First-principles data

Crystal & Symmetry & Functional & Remark & net spin moment [μB/atom] & lab value \\
\hline
rhombohedral Bi$_2$Te$_3$ & - & optB86b-vdW & - & 0.00 & - \\
monoclinic Ag$_2$HgGeS$_4$ & Pc & DFT-HSE06 & - & 0.00 & - \\
NaLa5Te8 & I-4 & DFT-r2SCAN & - & 0.00 & - \\
orthorhombic La$_2$CuAg & Amm2 & DFT-r2SCAN & the magnetic order is undecided & 0.09 & - \\
CsZnPO4 & Pnma & r2SCAN+rVV10 & - & 0.00 & - \\
monoclinic ZnMoO$_2$ & C2/m & DFT-HSE06 & - & 0.00 & - \\
tetragonal Ba$_2$BiO$_4$ & I4/mmm & DFT-r2SCAN & - & 0.00 & - \\
teepleite (Na$_2$[B(OH)$_4$]Cl) & - & DFT-r2SCAN & - & 0.00 & - \\
hexagonal Ba$_3$IrN$_3$ & P6$_3$/m & r2SCAN+rVV10 & - & 0.00 & - \\
orthorhombic ZrNb$_2$C & Cmmm & DFT-r2SCAN & - & 0.00 & - \\
tetragonal ZrTi$_3$Sn$_4$O$_{12}$ & I4mm & DFT-HSE06 & - & 0.00 & - \\
DyCoB4 & Pbam & DFT-r2SCAN & 4f moments left out & 0.00 & - \\
tetragonal V$_5$SiB$_2$ & I4/mcm & DFT-PBEsol & - & 0.00 & - \\
L12-ordered CoPt$_3$ & - & DFT-r2SCAN & - & 0.77 & saturation moment per atom 0.7 μB \\
LaSc4Cu5 & P4/mmm & DFT-r2SCAN & - & 0.00 & - \\
MgHgSi2As4 & I-4 & r2SCANh & - & 0.00 & - \\